{"formula": "cubic magnesium germanide", "xc": "HSE06", "electronic dielectric constant": 13.5, "observed": "electronic permittivity = 13.9"}
{"formula": "rhombohedral boron carbide", "sg": "R-3m", "xc": "r2SCAN0", "electronic dielectric constant": 7.04}
{"formula": "paraelectric SbSI", "sg": "Pnma", "case": "on the r2SCAN+rVV10 structure", "xc": "r2SCAN with spin-orbit coupling, by independent particles and with the shift to HSE06's gap", "electronic dielectric constant": 9.68, "observed": "SbSI (phase not stated): electronic permittivity = 10 (along c, 295 K)"}
{"formula": "1T-tin(IV) sulfide", "xc": "PBE0", "electronic dielectric constant": 5.18, "observed": "electronic permittivity = 7.6 (in the basal plane)"}
{"formula": "gadolinium lithium fluoride", "sg": "I4_1/a", "case": "at the r²SCAN equilibrium geometry", "xc": "r2SCAN with independent particles and r2SCAN's gap", "electronic dielectric constant": 2.43}
{"formula": "chalcopyrite ZGP", "xc": "r²SCAN", "electronic dielectric constant": 10.6, "observed": "electronic permittivity = 10.07 (chalcopyrite)"}
{"formula": "γ-cuprous iodide", "xc": "PBE0", "electronic dielectric constant": 4.88, "observed": "electronic permittivity = 5.5 (optical dielectric constant)"}
{"formula": "zinc-blende AlP", "sg": "F-43m", "case": "on the r2SCAN structure", "xc": "r2SCAN with independent particles and r2SCAN's gap", "electronic dielectric constant": 7.64, "observed": "electronic permittivity = 7.6 (zincblende, 300 K)"}
{"formula": "perovskite potassium cobalt trifluoride", "xc": "PBEsol+U", "remark": "on the crystal relaxed again in that, with a U of 3.32 eV on Co", "electronic dielectric constant": 2.56, "observed": "electronic permittivity = 2.25 (cubic perovskite)"}
{"formula": "1T-zirconium(IV) sulfide", "case": "based on the r²SCAN-rVV10 crystal structure", "xc": "HSE06", "remark": "on the structure from r²SCAN+rVV10", "electronic dielectric constant": 7.35, "observed": "electronic permittivity = 9.23 (in the basal plane, infrared reflectivity)"}
{"formula": "Nb2Mn4O9", "sg": "P-3c1", "xc": "PBE", "electronic dielectric constant": 7.64}
{"formula": "tetragonal cadmium diphosphide", "xc": "PBE", "electronic dielectric constant": 9.91, "observed": "CdP2 (tetragonal): electronic permittivity = 7.7 (single crystal, along c, 300 K, infrared reflectivity oscillator fit)"}